Computed values

At the LDA level, HfTaC2 (P4/mmm) shows a V/N of 11 Å^3/atom.
According to PBEsol, Na2As2SnS6 (P-3) has a bulk modulus B0 of 34 GPa.
At the LDA level, CdPtH6 (R-3) (at 3 GPa) shows a conduction-band effective mass of 0.39 m0.
According to PBE, Ti2CoCu (P4/mmm) (+2% equibiaxial strain in (100)) has a DOS within ~0.2 eV of EF of 1.235 states/eV per atom, a spin polarization near the Fermi level of 9.11 %, a max. atomic spin moment ms of 0.696 μ_B, a strain energy of 4.539 meV per atom and an avg. in-plane stress (+ = tension) of 2.546 GPa.
According to SevenNet-0 (machine-learned potential), AlSb (aluminium antimonide) (Pmmn) (+1.6% equibiaxial strain in (100)) (remark: doubtful) has a softest optical mode frequency at q = 0 (negative if unstable) of 58.84 cm⁻¹.
According to PBEsol, anatase hafnium(IV) oxide has a V/N of 14 Å^3/atom. When HfO2 (P21/c) is measured, the volume is 11.53 Å³/atom (diffraction).
At the PBE+U level, Ni3Ga4B3O15 (P1) shows a ΔEf of -1.9 eV/atom.
At the MACE-MPA-0 (machine-learned potential) level, ordered Ti0.5Zr0.5Si (Pmc2_1) shows a softest optical mode frequency at q = 0 (negative if unstable) of 126.2 cm⁻¹.
At the r²SCAN level, NbSiC2 (P3m1) shows a V/N of 12 Å^3/atom.
At the PBEsol level, Sr3TiMoO7 (I4mm) (+2% equibiaxial strain in (100)) shows a DOS within ~0.4 eV of EF of 0.230 states/eV per atom.
According to rSCAN, Rb2AgInF6 (Fm-3m) (remark: doubtful) has a hole effective mass (harmonic mean over directions) of 2.136 m0.
At the rev-vdW-DF2 level, MgSnO2 (P4mm) shows a calculated VBM–CBM gap of 1.4 eV.
According to r2SCAN+D3(BJ), HfPtSe2Te2 (P2/m) has a V/N of 27 Å^3/atom.
According to revPBE, ordered Hf0.5Ti0.5O2 (I-4m2) (6 GPa) has a V/N of 13 Å^3/atom.
According to MS2, Ba2Hf2Se3Te3 (P-6m2) (3 GPa) has a DOS within ~0.2 eV of EF of 0.286 states/eV per atom.
At the PET-OMat-S+D3(BJ) (machine-learned potential) level, CdZnS2 (P3m1) shows an elastic modulus C44 of 18.34 GPa, a Hill-averaged Poisson ratio of 0.351, a longitudinal acoustic velocity (polycrystalline average) of 4.555 km s⁻¹, a polycrystalline transverse sound velocity of 2.185 km s⁻¹ and a θD^el of 260.1 K.
At the PBEsol level, KLuSn2O6 (P4/mmm) shows an elastic modulus C33 of 330.9 GPa and an elastic modulus C44 of 72.94 GPa.
According to MACE-MPA-0+D3(BJ) (machine-learned potential), Be2Zn3S3Se2 (R3m) has a softest optical mode frequency at q = 0 (negative if unstable) of 46.47 cm⁻¹.
At the r²SCAN level, MgCd2ZnTe4 (Pm) shows a lattice parameter along the a axis of 7.866 Å, a unit cell dimension b of 4.538 Å, a unit-cell edge length c of 7.881 Å, a ρ of 5.167 g/cm3, a mean nearest-neighbour (NN) spacing of 2.736 Å and a lattice angle β of the conventional cell of 109.5 degrees.
According to GLLB-SC, Mo4SSe7 (Pm) (-1% uniaxial strain along [100]) has a calculated VBM–CBM gap of 1.3 eV.
According to PBEsol, Cu2PF (P-4m2) has a ρ of 5.471 g/cm3, a mean nearest-neighbour (NN) spacing of 2.165 Å, a lattice parameter along the a axis of 2.852 Å, a unit-cell edge length c of 6.608 Å and an average P-site bond length (4 nearest neighbors) of 2.218 Å.
According to PBE+U, LaW2MnO8 (P-1) has a V/N of 14 Å^3/atom.
At the PBE level, a two-dimensional crystal of ordered W0.5Mo0.5Te2 (biaxial strain ε∥ = -1%) shows a DOS within ~0.2 eV of EF of 0.180 states/eV per atom, a strain energy of 2.840 meV per atom and an average in-plane stress (tensile positive) of -1.250 N/m.
At the PBE+D3(BJ) level, SnPtS4 (P2/m) (-2.25% equibiaxial strain in (001)) shows a softest optical mode frequency at q = 0 (negative if unstable) of 102.5 cm⁻¹.